Computed values

Task: estimate the r²SCAN0 result for Sr₃Al₂Si₃O₁₂ (Ia-3d).
Answer: mean atomic volume 11.0 Å3/atom
In the lab, it shows a volume of 10.96 Å³/atom (diffraction).

Q: What does r²SCANh give for orthorhombic bismuth titanate (Aea2)?
A: The mean atomic volume is 12.8 Å3/atom.
In experiments on Bi4Ti3O12 (Fmmm), the volume is 12.97 Å³/atom (diffraction).